α-KNO3 (Pnma): theory against experiment

Volume: calculated: PBE0 16.46 Å³/atom; r²SCAN+rVV10 14.89 Å³/atom; HSE06+D3 15.45 Å³/atom; LDA 13.96 Å³/atom; r²SCANh 15.5 Å³/atom; PBE+D3 16.01 Å³/atom; HSE06 16.48 Å³/atom; r2SCAN 15.52 Å³/atom; BLYP 17.63 Å³/atom; RPBE 19.02 Å³/atom; r²SCAN+D4 15.25 Å³/atom; PBEsol 15.75 Å³/atom; HSEsol 15.53 Å³/atom; PBE 16.98 Å³/atom | measured: 15.96 Å³/atom (298 K, diffraction)
Static dielectric constant: calculated: HSE06 4.64; r²SCANh 4.18; BLYP 5.12; PBEsol 4.77; PBE 4.96; r²SCAN0 4.14; RPBE 5.73; PBE0 4.67; r²SCAN+D3 4.08; r2SCAN 4.2; HSEsol 4.52; LDA 4.23; revPBE 5.99; HSE06+D3 4.19 | measured: 5 (293 K); 4.37 (powder, 293 K, radio-frequency dielectric measurement)
Density: calculated: r²SCAN+rVV10 2.26 g/cm³; r2SCAN 2.16 g/cm³; PBE 1.98 g/cm³; HSE06+D3 2.17 g/cm³; HSE06 2.04 g/cm³; r²SCANh 2.17 g/cm³ | measured: 2.109 g/cm³ (specific gravity); 2.105 g/cm³; 2.11 g/cm³ (α, 289 K)